Calculated properties

ordered NbW0.5Mo0.5S4 (P3m1) (+3% biaxial strain in the (0001) plane) was studied in r2SCAN+D3(BJ), where its volume equals 19.6 Å3/atom.
Hf4NbN5 (I4/mmm) (+1.2% biaxial strain in the (100) plane) was studied in revPBE (remark: doubtful), where its electronic density of states near the Fermi level (within about 0.2 eV) equals 0.335 states/eV per atom.
Within DFT-PBEsol, CaCH2O3Cl (C2/m) (-1% biaxial strain in the (001) plane) is found to have a volume of 11.4 Å3/atom. When unstrained CaCH2O3Cl (C2/m) is measured, the volume is 11.88 Å³/atom (diffraction).
HfNb3Si4 (Pm) (+2.4% uniaxial strain along [100]) was studied in DFT-PBE, where its lattice parameter a equals 5.222 Å, its cell length b equals 3.737 Å, its lattice parameter c equals 6.599 Å, its density ρ equals 7.345 g/cm3, its ⟨d_NN⟩ equals 2.538 Å and its minimum first-shell coordination distance d_min of Hf equals 2.672 Å.